Ag2Pd(NO2)4 (space group P21/c) / r²SCAN shifted to the HSE06 gap / onset of direct absorption at 1 per μm 3.60 eV / computed onset above band gap 0.07 eV / onset of direct absorption at 10 per μm 3.88 eV / direct absorption at 589 nm 0.00 per μm / efficiency of an ideal solar cell 0.5 μm thick by direct absorption 0.9 %
KGaCr2O8 (space group C2/m) / r2SCAN / mean Bader charge (K) 0.91 e / mean Bader charge (Ga) 2.10 e / mean Bader charge (Cr) 2.22 e / mean Bader charge (O) -0.93 e
PaRu$_3$ (space group Pm-3m) / r2SCAN / unscreened plasma energy of free electrons 6.72 eV / lowest plasmon 11.90 eV / plasmonic quality −ε1/ε2 at 633 nm 0.55 / sunlight absorbed by an opaque piece 31 % / daylight through a 10 nm film 23 % / mean interband ε2 from 800 to 2500 nm 64
Pd$_2$ZrSn (space group P6$_3$/mmc) / r2SCAN / electrons per atom (filled shells, Pd 4d) 9.2 / band centre from the Fermi level (filled shells, Pd 4d) -3.74 eV / electrons per atom (filled shells, Zr 4d) 2.8 / band centre from the Fermi level (filled shells, Zr 4d) -2.42 eV / electrons per atom (filled shells, Sn 5s) 1.3 / band centre from the Fermi level (filled shells, Sn 5s) -8.21 eV
Ba$_2$MgBi$_2$ (space group Cmc2$_1$) / r²SCAN+rVV10 / elastic constant (C11) 62.7 GPa / elastic constant (C12) 20.7 GPa / elastic constant (C13) 21.8 GPa / elastic constant (C22) 47.6 GPa / elastic constant (C23) 21.2 GPa / elastic constant (C33) 35.3 GPa
Zr$_2$S$_3$ (space group C2/m) / r2SCAN / wavelength (dip in reflectance) 460 nm / reflectance (dip in reflectance) 18 %
olivine-type Mg$_2$GeSe$_4$ / r2SCAN / hole mass (along b) 0.82 m_e / hole mass (along a) 1.6 m_e / hole mass (along c) 2.1 m_e
VMo$_2$Cr$_3$ (space group Cmmm) / r2SCAN / absorption of a small sphere in water (400 to 700 nm) 7.4 μm²/μm³ / absorption of a small sphere in water (700 to 1350 nm) 3.7 μm²/μm³
CrTeSe (space group P2$_1$/m) / r2SCAN / mean spins with what they induce (Cr) 2.52 μB
NaGdGe$_2$O$_6$ (space group C2/c) / r2SCAN / largest spin moment within a sphere 6.82 μB
RbMn$_3$(CO$_3$)$_4$ (space group R32) / r²SCAN+U / formation energy -1.8 eV per atom
Sc$_2$SbSe (space group R-3m) / r2SCAN / wavelength (dip in reflectance) 600 nm / reflectance (dip in reflectance) 32 %
AgPdRhF6 (space group P42nm) / r2SCAN / electron density of states mass 8.8 m_e / effective density of conduction states at 300 K 6.5e+20 per cm³ / distance to the next conduction band of its spin 0.00 eV / hole mass 16 m_e / hole density of states mass 15 m_e / effective density of valence states at 300 K 1.4e+21 per cm³
Rb5SbO4Cl2 (space group Amm2) / r²SCAN+rVV10 / hole mass (along a) 1.7 m_e
K$_3$Ni$_2$O$_4$ (space group P2$_1$/m) / r²SCAN+U / volume 16 Å³ per atom [measured: K3Ni2O4 (Cmcm): volume = 16.02 Å³/atom (diffraction)]
C$_{16}$H$_{14}$N$_4$NiO$_6$S$_4$ (space group P-1) / r²SCAN + spin-orbit coupling / valence split off energy 0.17 eV / valence spin splitting 0.00 meV / valence spin splitting coefficient α 0.00 eV Å / conduction spin splitting 0.00 meV / conduction spin splitting coefficient α 0.00 eV Å
Sr$_2$AgSn$_3$ (space group Cm) / r2SCAN / elastic constant (C44) 16.2 GPa / elastic constant (C55) 16.9 GPa / elastic constant (C66) 12.3 GPa / elastic constant (C15) -5.6 GPa / elastic constant (C25) 13.2 GPa / elastic constant (C35) 0.8 GPa
MgPd$_2$Au$_2$ (space group C2/m) / r2SCAN / plasma frequency 5.37 eV / rms Fermi velocity 7.62 ×10⁵ m/s / resistivity times mean free path 13.4 ×10⁻¹⁶ Ω m² / lowest plasma frequency 4.64 eV / highest plasma frequency 6.09 eV / resistivity times mean free path along best axis 10.8 ×10⁻¹⁶ Ω m²
PdCuAu$_2$ (space group P4/mmm) / r2SCAN / volume 15 Å³ per atom
C$_{16}$H$_{11}$N$_4$O$_3$Re (space group P-1) / r²SCAN+rVV10 / electrons per atom (filled shells, N 2p) 3.5 / band centre from the valence band top (filled shells, N 2p) -4.57 eV / electrons per atom (filled shells, H 1s) 0.7 / band centre from the valence band top (filled shells, H 1s) -6.42 eV
LiBa2AuSb2 (space group P-6m2) / r²SCAN+rVV10 / formation energy -1.1 eV per atom
Gd$_3$OsO$_7$ (space group Amm2) / r2SCAN / net magnetic moment 0.6 μB per atom
Ho$_2$Ni$_2$In (space group Cmmm) / r2SCAN / unscreened plasma energy of free electrons 4.50 eV / least unscreened plasma energy over polarisations 2.77 eV / lowest plasmon 12.76 eV / plasmonic quality −ε1/ε2 at 633 nm 0.39 / sunlight absorbed by an opaque piece 40 % / daylight through a 10 nm film 31 %
SrCaSeS (space group R3m) / r²SCAN+rVV10 / gap slope with pressure -43.2 meV/GPa / computed gap slope with log volume 2.33 eV / computed least direct gap slope with log volume 1.65 eV / hydrostatic bulk modulus 54.0 GPa
Sr$_2$GaSn$_3$ (space group Cm) / r2SCAN / colour CIELAB (L*) 78 / colour CIELAB (a*) 1 / colour CIELAB (b*) -2 / colour CIELAB (C*) 2
Cs$_2$LiNpCl$_6$ (space group Fm-3m) / r²SCAN+U / field gradient Vzz (Cs) 0.168 ×10²¹ V/m² / field gradient's asymmetry (Cs) 0.00 / quadrupole coupling size (Cs) 0.014 MHz / highest NQR line (Cs) 0.003 MHz / field gradient Vzz (Li) 0.00 ×10²¹ V/m² / field gradient Vzz (Cl) 3.54 ×10²¹ V/m²
MgZr$_3$Co$_2$ (space group P4/mmm) / r2SCAN / net magnetic moment 0.0 μB per atom
Sc$_4$SnCBi (space group Cmcm) / r2SCAN / computed band gap with spin-orbit coupling 0.00 eV
zinc aluminum telluride (space group Fd-3m) / r²SCAN+rVV10 shifted to the HSE06 gap / direct absorption at 589 nm 3.4 per μm / efficiency of an ideal solar cell 0.5 μm thick by direct absorption 19.9 %
TiVO3 (space group R3c) / r²SCAN+U / electron density of states mass 10 m_e / effective density of conduction states at 300 K 8.1e+20 per cm³ / distance to the next conduction band of its spin 0.00 eV / hole mass 2.8 m_e / hole density of states mass 3.3 m_e / effective density of valence states at 300 K 1.5e+20 per cm³
YScCu$_3$ (space group Cmcm) / r2SCAN / interband ε2 (3 eV) 9.2 / interband ε2 (5 eV) 5.1
RbPbBr2Cl (space group I4/mcm) / r²SCAN+rVV10 / electron mass (in the ab plane) 0.89 m_e / electron mass (along c) 0.15 m_e